In the lab, AlCu (C2/m) shows a volume of 14.03 Å³/atom (diffraction). Calculations on η2-AlCu (started as C2/m) with MACE-MPA-0 (machine-learned potential) yield an average volume per atom of 14.0 Å³ per atom.
With r2SCAN+D3(BJ), we obtain for trigonal SnGeSSe3 (P3m1, trigonal) (-2.4% biaxial strain in the (0001) plane, other dimensions held) an E_strain of 15.30 meV/atom and an avg. in-plane stress (+ = tension) of -4.447 GPa.
With DFT-PBEsol, we obtain for trigonal GaAlInN3 (P3m1, trigonal) a calculated smallest direct gap of 2.005 eV.
With PET-OMat-S (machine-learned potential), we obtain for rhombohedral TiTaCSi (R3m, rhombohedral) a heat of formation of -0.59 eV/atom.
With Tersoff (force field), we obtain for wurtzite gallium monoarsenide (P63mc, hexagonal) (+2% biaxial strain in the (10-10) plane) an E_strain of 7.629 meV/atom and an avg. in-plane stress (+ = tension) of 2.652 GPa.
With PBE0, we obtain for orthorhombic W3TeO12 (Pmm2, orthorhombic) a calculated band gap of 3.43 eV.
With DFT-PBE, we obtain for trigonal VZrS2Se2 (P-3m1, trigonal) (+3% biaxial strain in the (0001) plane, other dimensions held) a near-Fermi-level density of states (DOS, window half-width ≈ 0.2 eV) of 0.523 states/eV per atom, a spin polarization around the Fermi energy of 77.41 % and a max. atomic spin moment m_s of 1.415 μ_B.
Calculations on rhombohedral SnPbSTe (R3m, rhombohedral) with DFT-PBE yield a heat of formation of -0.28 eV/atom.
With PBE+D3(BJ), we obtain for hexagonal MoReS2Se2 (P-6m2, hexagonal) an average volume per atom of 18.0 Å³ per atom.
Calculations on rhombohedral InAl2B2N5 (R3m, rhombohedral) with DFT-r2SCAN yield a calculated band gap of 1.36 eV.
With DFT-PBEsol, we obtain for monoclinic Pb3ZrTi2O9 (Pm, monoclinic) (+1.2% biaxial strain in the (001) plane) (remark: doubtful) an electron effective mass m* of 0.98 m0.
Calculations on cubic TaMo3C4 (Pm-3m, cubic) (on the lattice of TaTi3C4) with SevenNet-0 (machine-learned potential) yield a bulk modulus of 337 GPa.